DFT results

DFT-r2SCAN predicts that Ge4N7Nb (F-43m) has a formation energy of -0.18 eV atom⁻¹. DFT-r2SCAN predicts that Li2GaAlSi2 (P-4m2) has a cell volume per atom of 17.0 Å^3/atom. DFT-HSE06 predicts that CdCs2F6Hg (Fm-3m) has a theoretical minimum direct band gap of 3.71 eV. Meep, on r2SCAN with the gap of HSE06 predicts that CdInLiMgTe4 (I-4) has a wire-grid extinction ratio (ER) at λ = 248 nm of 47.2 dB and a TM transmittance of the wire-grid polarizer at 248 nm of 41 %. DFT-HSE06 gives AsGaIr2Ta2 (I-42d) a formation energy of -0.78 eV atom⁻¹. r2SCAN, for the best-conducting or the mean polarisation predicts that Y4BiO4Te (P4/mmm) has a lowest plasmon energy (best-conducting or mean polarization) of 1.66 eV. DFT-r2SCAN predicts that Al6CuGe2 (P-62m) has a cell volume per atom of 16.3 Å^3/atom. DFT-r2SCAN predicts that the (01-16) surface plane of FHf4In2N8Na3 (P3m1) has a surface energy of 1.17 J/m2. DFT-r2SCAN predicts that BiTeTh (P4/nmm) has a theoretical energy gap of 0.00 eV. G0W0@r2SCAN predicts that NaS2SeY2 (P63/mmc) (start: r²SCAN) has a G0W0 quasiparticle lifetime of electrons 2 eV above the Fermi level of 2.1 fs, a G0W0 electron inelastic mean free path at 2 eV of 0.8 nm and a G0W0 electron inelastic mean free path at 5 eV of 0.5 nm. DFT-PBEsol gives cubic O3Sc2 (Ia-3) (temperature: 300) a lattice thermal conductivity along the most conductive direction at room temperature from the Boltzmann transport equation with PBEsol of 13.19 W m-1 K-1, a PBEsol-BTE mean phonon thermal conductivity at room temperature neglecting phonon-isotope scattering of 13.22 W m-1 K-1, a τ_4ph⁻¹/τ_tot⁻¹ of heat-carrying modes (300 K, BTE, PBEsol) of 2.0 %, a MFP above which phonons contribute half of κL at room temperature from the Boltzmann transport equation with PBEsol of 71.4 nm, a lattice thermal conductivity along the a axis at room temperature from the Boltzmann transport equation with the PBEsol functional of 13.19 W m-1 K-1 and a lattice thermal conductivity along the b axis at room temperature from the Boltzmann transport equation with PBEsol of 13.19 W m-1 K-1. When O3Sc2 (Ia-3) is measured, the thermal conductivity is 17 W/(m K) (polycrystal, 300 K). DFT-r2SCAN predicts that Ge7Ru16Si9 (R3) has a G-modulus of 102 GPa and a Young's modulus of 262 GPa.